{"compound": "ordered RuSn0.5Ge0.5", "space_group": "P4/mmm", "method": "DFT (r2SCAN)", "average QTAIM atomic volume of Ru [Å^3]": 16.3, "average QTAIM atomic volume of Sn [Å^3]": 15.1, "average QTAIM atomic volume of Ge [Å^3]": 12.7}
{"compound": "Zn2LaLiGe2", "space_group": "P-3m1", "method": "DFT (r2SCAN)", "ΔEf [eV/atom]": -0.60}
{"compound": "Pu3SrCs4O12", "space_group": "Im-3m", "method": "DFT (r2SCAN)", "volume per atom [Å³/atom]": 17.3}
{"compound": "CsVSe3", "space_group": "C2221", "method": "r2SCAN+rVV10", "main component Vzz of the EFG tensor at Cs [×10²¹ V/m²]": 2.41, "asymmetry parameter η of the Cs EFG tensor": 0.78, "absolute value of eQV_zz/h at the cesium nucleus [MHz]": 0.200, "highest NQR transition frequency for Cs [MHz]": 0.040, "main component Vzz of the EFG tensor at V [×10²¹ V/m²]": -3.08, "asymmetry parameter η of the V EFG tensor": 0.65}
{"compound": "TlFe2Se2", "space_group": "Cmcm", "method": "hybrid DFT (HSE06)", "calculated energy gap [eV]": 1.01}
{"compound": "VCaBaF6", "space_group": "P-31c", "method": "r2SCAN+U", "spacing between the uppermost valence band and the next one of like spin [eV]": 0.00}
{"compound": "AuCoLa4", "space_group": "C2/c", "method": "DFT (r2SCAN)", "remark": "elastically unstable", "single-crystal elastic constant C44 [GPa]": 1.8, "single-crystal elastic constant C55 [GPa]": 18.7, "single-crystal elastic constant C66 [GPa]": -11.2, "single-crystal elastic constant C15 [GPa]": 2.5, "single-crystal elastic constant C25 [GPa]": -0.6, "single-crystal elastic constant C35 [GPa]": -2.1}
{"compound": "Ga8Zn2Cu", "space_group": "C2/m", "method": "DFT (r2SCAN)", "Cu–Ga nearest-neighbor distance [Å]": 2.50, "Zn–Zn nearest-neighbor distance [Å]": 2.53, "Zn–Ga nearest-neighbor distance [Å]": 2.57}
{"compound": "MnWSc", "space_group": "Imma", "method": "DFT (r2SCAN)", "calculated energy gap [eV]": 0.00}
{"compound": "Mg3TiPd2", "space_group": "Fd-3m", "method": "DFT (r2SCAN)", "main component Vzz of the EFG tensor at Mg [×10²¹ V/m²]": -1.52, "asymmetry parameter η of the Mg EFG tensor": 0.70, "absolute value of eQV_zz/h at the magnesium nucleus [MHz]": 7.32, "highest NQR transition frequency for Mg [MHz]": 2.03, "main component Vzz of the EFG tensor at Ti [×10²¹ V/m²]": -4.04, "asymmetry parameter η of the Ti EFG tensor": 0.00}
{"compound": "ZnAu3Mg2Y3", "space_group": "Amm2", "method": "DFT (r2SCAN)", "reflectivity (450 nm) [%]": 58, "reflectivity (550 nm) [%]": 63, "reflectivity (633 nm) [%]": 59, "reflectivity (650 nm) [%]": 58}
{"compound": "ZrMnTlS3", "space_group": "Cmcm", "method": "DFT (r2SCAN)", "ΔEf [eV/atom]": -1.25}
{"compound": "CaAgAu2Ga", "space_group": "I-4m2", "method": "DFT (r2SCAN)", "N_3d(EF) of Ca in states/(eV·Ca atom)": 0.30, "N_4d(EF) of Ag in states/(eV·Ag atom)": 0.051, "N_5d(EF) of Au in states/(eV·Au atom)": 0.070, "N_4s(EF) of Ga in states/(eV·Ga atom)": 0.10, "N_4p(EF) of Ga in states/(eV·Ga atom)": 0.58}
{"compound": "PtFe3", "space_group": "Fm-3m", "method": "DFT (r2SCAN)", "ΔEf [eV/atom]": -0.18}
{"compound": "Al2Ga2Eu", "space_group": "I4/mmm", "method": "DFT (r2SCAN)", "volume magnetization μ0M [T]": 0.82, "spin polarization of the density of states at the Fermi level [%]": 25, "expt.": "saturation moment per atom = 1.4 μB (tetragonal ordered BaAl4-type, Al on 4d and Ga on 4e, single crystal, 1.8 K, magnetisation isotherms up to 7 T)"}
{"compound": "HfZr2Ru5B2", "space_group": "P4/mbm", "method": "DFT (r2SCAN)", "average Bader charge of Hf [e]": 1.49, "average Bader charge of Zr [e]": 1.70, "average Bader charge of Ru [e]": -0.84, "average Bader charge of B [e]": -0.33}
{"compound": "C6H18I2N2", "space_group": "P2_1/c", "method": "r2SCAN+rVV10 shifted to the HSE06 gap", "threshold energy for direct absorption of 1 per micrometer [eV]": 5.58, "calculated absorption onset energy minus bandgap [eV]": 0.06, "threshold energy for direct absorption of 10 per micrometer [eV]": 5.79, "coefficient of direct absorption for 589 nm light [per μm]": 0.00, "theoretical maximum power conversion efficiency of a 0.5 μm thick solar cell from direct absorption [%]": 0.0}
{"compound": "CuPtLa2Si4", "space_group": "Amm2", "method": "DFT (r2SCAN)", "ΔEf [eV/atom]": -0.87}
{"compound": "Sc5Rh4Cu", "space_group": "P4/mmm", "method": "DFT (r2SCAN)", "single-crystal elastic constant C11 [GPa]": 236, "single-crystal elastic constant C12 [GPa]": 81.6, "single-crystal elastic constant C13 [GPa]": 93.1, "single-crystal elastic constant C33 [GPa]": 215, "single-crystal elastic constant C44 [GPa]": 56.2, "single-crystal elastic constant C66 [GPa]": 52.3}
{"compound": "Mg6YLa2", "space_group": "P6/mmm", "method": "DFT (r2SCAN)", "main component Vzz of the EFG tensor at Mg [×10²¹ V/m²]": 0.93, "asymmetry parameter η of the Mg EFG tensor": 0.03, "absolute value of eQV_zz/h at the magnesium nucleus [MHz]": 4.48, "highest NQR transition frequency for Mg [MHz]": 1.34}
{"compound": "Zn3AgBa4", "space_group": "Pmm2", "method": "DFT (r2SCAN)", "reflectivity (450 nm) [%]": 43, "reflectivity (550 nm) [%]": 58, "reflectivity (633 nm) [%]": 64, "reflectivity (650 nm) [%]": 64}
{"compound": "Sc6Ru5In", "space_group": "Immm", "method": "DFT (r2SCAN)", "imaginary part of the dielectric constant due to interband transitions at 3 eV": 14, "imaginary part of the dielectric constant due to interband transitions at 5 eV": 11}
{"compound": "AlPtPdMg", "space_group": "F-43m", "method": "DFT (r2SCAN)", "N(EF) with SOC [per eV per atom]": 0.36}
{"compound": "Ta12Sn3Bi", "space_group": "Pmmm", "method": "DFT (r2SCAN)", "imaginary part of the dielectric constant due to interband transitions at 3 eV": 18, "imaginary part of the dielectric constant due to interband transitions at 5 eV": 13}
{"compound": "SrLiP", "space_group": "P6_3/mmc", "method": "DFT (r2SCAN)", "dE_g/dP [meV/GPa]": -17.4, "calculated band gap volume deformation potential [eV]": 0.82, "calculated direct band gap deformation potential ∂Eg,dir/∂ln V [eV]": -0.67, "bulk modulus under hydrostatic loading [GPa]": 47.2}
{"compound": "Ag2Cu", "space_group": "I4/mmm", "method": "DFT (r2SCAN)", "ΔEf [eV/atom]": 0.04}
{"compound": "MoPbBr6", "space_group": "C2/m", "method": "r2SCAN+U+rVV10", "Pb 6s orbital occupancy per atom": 1.8, "occupied Pb 6s band center relative to the valence band maximum [eV]": -6.93, "Pb 6p orbital occupancy per atom": 1.5, "Mo 4d orbital occupancy per atom": 4.6, "occupied Mo 4d band center relative to the valence band maximum [eV]": -2.76, "Br 4p orbital occupancy per atom": 5.3}
{"compound": "KH2Cl3", "space_group": "C2/c", "method": "DFT (r2SCAN)", "ΔEf [eV/atom]": -1.15}
{"compound": "Ti3SeCl7", "space_group": "P3", "method": "r2SCAN+U+rVV10", "Ti 3d orbital occupancy per atom": 2.5, "occupied Ti 3d band center relative to the valence band maximum [eV]": -2.45, "Se 4p orbital occupancy per atom": 4.6, "occupied Se 4p band center relative to the valence band maximum [eV]": -1.87, "Cl 3p orbital occupancy per atom": 5.4, "occupied Cl 3p band center relative to the valence band maximum [eV]": -3.62}
{"compound": "Cu2Co15La2", "space_group": "R-3m", "method": "DFT (r2SCAN)", "Co–Co nearest-neighbor distance [Å]": 2.37, "Cu–Cu nearest-neighbor distance [Å]": 2.38, "La–Cu nearest-neighbor distance [Å]": 2.93}
{"compound": "Rh2Mg3Li", "space_group": "P-3m1", "method": "DFT (r2SCAN)", "reflectivity (450 nm) [%]": 51, "reflectivity (550 nm) [%]": 61, "reflectivity (633 nm) [%]": 65, "reflectivity (650 nm) [%]": 66}
{"compound": "Zn3Ag2", "space_group": "C2/m", "method": "DFT (r2SCAN)", "bare Drude plasma energy [eV]": 8.23, "unscreened plasma energy (minimum over polarisation directions) [eV]": 7.73, "lowest plasmon energy ħω_pl [eV]": 9.50, "Q_LSP (−ε′/ε″) at 633 nm": 0.84, "percentage of solar radiation absorbed by an opaque slab [%]": 22, "luminous transmittance of a 10 nm thick film [%]": 23}